DFT results

Within r²SCAN+D3(BJ)-ATM, KNa2ZnH5 (space group Immm) is found to have a theoretical band gap of 1.31 eV.
In the lab, Fe3Si (Fm-3m) shows an ordered moment of 2.4 μB (for Fe). Within MVS, tetragonal Fe3Si (space group I4/mmm, No. 139) is found to have a density of states within about 0.4 eV of the Fermi level of 0.685 states/eV per atom, a spin polarisation near the Fermi level of -46.77 % and a largest spin moment on one atom of 2.662 μB.